{"formula": "In₃Sc₁₀Te₃", "sg": "No. 189", "xc": "r²SCAN+rVV10", "atomic volume [Å^3/atom]": 22.9}
{"formula": "IrBiBa₂O₆", "sg": "No. 148", "xc": "r2SCAN", "maximum local moment m_max [μB]": 0.85, "magnetization [T]": 0.00, "energy of the lowest non-ferromagnetic order relative to the ferromagnetic state [meV per magnetic atom]": -3}
{"formula": "ZrGd₂O₅(013)", "sg": "No. 14", "xc": "r2SCAN", "specific surface energy [J m⁻²]": 1.06}
{"formula": "Sr8Mn2FeN8", "sg": "C2/m", "case": "(110) surface", "xc": "r2SCAN", "specific surface energy [J m⁻²]": 0.80}
{"formula": "Ni₅AsSe₂", "sg": "No. 139", "xc": "r2SCAN", "remark": "the magnetic order is undecided", "maximum local moment m_max [μB]": 0.14, "magnetization [T]": 0.06, "spin polarization ratio at the Fermi energy (absolute value) [%]": 29, "energy of the lowest non-ferromagnetic order relative to the ferromagnetic state [meV per magnetic atom]": 0.0}
{"formula": "tetragonal stannous oxide", "xc": "r²SCAN+rVV10", "G [GPa]": 30, "Young's modulus of elasticity [GPa]": 74}
{"formula": "SnCa₄N₄(100)", "sg": "No. 2", "xc": "r2SCAN", "specific surface energy [J m⁻²]": 1.12}
{"formula": "MoSi2-type PdTi₂(107)", "sg": "No. 139", "xc": "r2SCAN", "work function Φ [eV]": 3.76}
{"formula": "TbB3O6", "sg": "Pbcn", "xc": "r2SCAN", "theoretical density [g/cm3]": 4.88, "energy relative to the most stable decomposition products [meV atom⁻¹]": 26}
{"formula": "Bi₂PrO₄Br", "sg": "No. 123", "xc": "HSE06", "atomic volume [Å^3/atom]": 18.3, "experimental value": "volume = 17.89 Å³/atom (diffraction)"}
{"formula": "YAG (yttrium aluminum garnet)", "sg": "No. 230", "xc": "the study of doping limits (r²SCAN, against HSE06's band edges)", "E_F − E_V at the p-type doping limit [eV]": 0.84, "n-type Fermi-level limit below E_C [eV]": -0.16}
{"formula": "Hf5NiAl3", "sg": "P63/mcm", "xc": "r2SCAN", "formation energy [eV/atom]": -0.33}
{"formula": "Hg15Cd16WO16Se16", "sg": "P1", "xc": "r2SCAN", "formation energy [eV/atom]": -0.62}
{"formula": "Bi5Se8", "sg": "F-43m", "case": "(100) surface", "xc": "r²SCAN+rVV10", "specific surface energy [J m⁻²]": 0.25}
{"formula": "BiAcOTe₂", "sg": "No. 129", "xc": "HSE06", "calculated band gap E_g [eV]": 0.85}
{"formula": "Cu16Cd7FeSn8Te16S16", "sg": "Fmm2", "case": "(111) surface", "xc": "r²SCAN+rVV10", "specific surface energy [J m⁻²]": 0.51}
{"formula": "CsSrCl3", "sg": "Pnma", "xc": "HSE06", "calculated minimum direct band gap [eV]": 6.81}
{"formula": "GaAg₂Sr", "sg": "No. 62", "xc": "r2SCAN", "magnetic moment per atom [Bohr magnetons per atom]": 0.00}
{"formula": "rhodium(III) iodide", "sg": "No. 12", "xc": "HSE06", "calculated minimum direct band gap [eV]": 2.05, "experimental value": "optical gap = 1.2 eV (powder)"}
{"formula": "ZnBeSi₂P₄", "sg": "No. 82", "xc": "HSE06", "calculated minimum direct band gap [eV]": 1.97}
{"formula": "CdI2-type platinum(IV) oxide", "xc": "the study of doping limits (r²SCAN+rVV10, against HSE06's band edges)", "E_F − E_V at the p-type doping limit [eV]": -0.68, "n-type Fermi-level limit below E_C [eV]": -0.34}
{"formula": "Heusler Pd2ZrAl", "sg": "Fm-3m", "case": "(111) surface", "xc": "r2SCAN", "specific surface energy [J m⁻²]": 1.68}
{"formula": "stannite InZn₂CuSe₄", "xc": "NEVPT2", "position of the ⁴A_2(⁴F) → ⁴T_1(⁴F) band of Co²⁺ [eV]": 0.794, "Co²⁺ ⁴A_2 → ⁴T_1(P) transition energy [eV]": 2.33}
{"formula": "orthorhombic perovskite calcium titanium oxide", "case": "Niᵢ center", "xc": "r²SCAN, against HSE06's band edges", "depth of the donor charge transition level from the CBM [eV]": 0.46, "ionisation energy of the defect's deepest level with respect to the closer band edge [eV]": 1.25}